Calculated properties

formula & symmetry & case & experiment & theory & remark & result \\
\hline
ScTaO4 & I-4m2 & (100) surface, 5.9 Å film & - & DFT (r2SCAN) & - & average nearest-neighbor distance 1.935 Å; extent of the slab's atomic coordinates along the surface normal 4.997 Å; separation of the closest pair of atoms 1.836 Å \\
orthorhombic GeS & Pnma & sheet, 2 layers & - & rev-vdW-DF2 & - & average nearest-neighbor distance 2.437 Å; thickness d from the bottommost to the topmost atom 7.874 Å; average layer spacing d_avg 5.255 Å \\
CoNi2Si6 & P-3m1, trigonal & - & - & DFT-PBE & doubtful: it includes the strain energy of another functional's geometry & formation enthalpy -0.36 eV per atom \\
TiAl2 & Cmcm, orthorhombic & - & - & DFT (LDA) & - & D(E) averaged from about 0.2 eV below to about 0.2 eV above EF 0.718 states/eV per atom \\
ordered Hf0.25Zr0.25Ti0.5N & Pmm2, orthorhombic & neutral Hf vacancy (V(Hf)), supercell of 32 atoms & - & DFT-PBE & - & D(E) averaged from about 0.4 eV below to about 0.4 eV above EF 0.313 states/eV per atom \\
ilmenite-type MgSiO3(10-11) slab & - & slab thickness = 8.0 Å & - & DFT-PBE & - & electron affinity (EA) 2.36 eV \\
WMo2(0 0 1) slab & Fmmm, orthorhombic & slab thickness = 6.6 Å & - & DFT (r2SCAN) & - & vacuum work function 4.69 eV \\
WSeTe & P63mc, hexagonal & 2D form, 1-layer slab & - & DFT-PBE & doubtful & ionization potential (IP) 5.20 eV \\
Cd3S2Se & Imm2, orthorhombic & - & - & DFT (LDA) & - & calculated minimum direct band gap 0.591 eV \\
ordered Ga0.5Al0.5P(11-20) slab & P3m1, trigonal & slab thickness = 11.5 Å & - & PET-OMAD-S+D3(BJ) (machine-learned potential) & - & surface energy 1.16 J m-2 \\
2H-SnS2 & P-3m1, trigonal & 2D form, N = 3 layers & - & PBE+D3(BJ) & - & cleavage energy 0.34 J m-2 \\
YScAlN3 & P3m1 & C substituting for N (next to 3 Sc and 3 Y), 1 in 12 & - & MACE-MPA-0+D3(BJ) (machine-learned potential) & - & energy of substitution 3.96 eV \\
ordered Ga0.5Al1.5O3 & R3, rhombohedral & neutral Ga vacancy (V(Ga)), supercell of 40 atoms & Ga0.5Al1.5O3 (alloy, R-3c): band gap = 7.88 eV (film, XPS energy-loss onset) & mBJ & - & calculated largest spacing between adjacent energy levels near the Fermi level 3.924 eV; calculated energy gap between occupied and unoccupied states 1.411 eV \\
ordered In0.25Ga0.75N & P63mc, hexagonal & neutral Ga interstitial (Ga(i)), supercell of 48 atoms & - & r2SCAN+rVV10 & - & total spin moment per cell 0.926 μ_B; highest spin magnetic moment among all atomic sites 0.101 μ_B \\
ordered GeS0.5Te0.5(0 1 0) slab & Cm, monoclinic & slab thickness = 8.1 Å & - & hybrid DFT (HSE06) & - & calculated band gap 1.49 eV \\
CsYHgSe3 & Cmcm, orthorhombic & - & - & DFT-PBEsol & - & reciprocal of the direction-averaged inverse hole effective mass 0.396 mₑ \\
VNiSi & F-43m & (110) surface, 7.7 Å film & - & DFT-PBEsol & - & surface energy 2.17 J m-2 \\
GeBi2Te4 & R3m, rhombohedral & - & GeBi2Te4 (R-3m): volume = 29.61 Å³/atom (diffraction) & rev-vdW-DF2 & - & mean atomic volume 32.5 Å³/atom \\
PbSn4Se5(1 1 0) slab & I4/mmm, tetragonal & slab thickness = 6.0 Å & - & DFT-PBEsol & - & average nearest-neighbor distance 2.743 Å; extent of the slab's atomic coordinates along the surface normal 2.892 Å; separation of the closest pair of atoms 2.722 Å \\
LiNbO3-type ZnTiO3 & - & - & - & rigid-ion Morse (force field) & - & mean atomic volume 10.1 Å³/atom \\
ScHfCo2(1 1 0) slab & Fm-3m, cubic & slab thickness = 8.9 Å & - & DFT-PBE & - & average nearest-neighbor distance 2.594 Å; extent of the slab's atomic coordinates along the surface normal 6.920 Å; separation of the closest pair of atoms 2.530 Å \\
GaAl2P3(0 1 0) slab & Imm2, orthorhombic & slab thickness = 11.7 Å & - & DFT-PBE & - & electron affinity (EA) 4.24 eV \\
SiCO4(1 1 0) slab & C2221, orthorhombic & slab thickness = 4.4 Å & - & HSE06@PBE & - & calculated band gap 8.42 eV \\
SiGe & P3m1 & - & - & DFT-PBEsol & - & cell parameter a 3.913 Å; lattice constant c 6.461 Å \\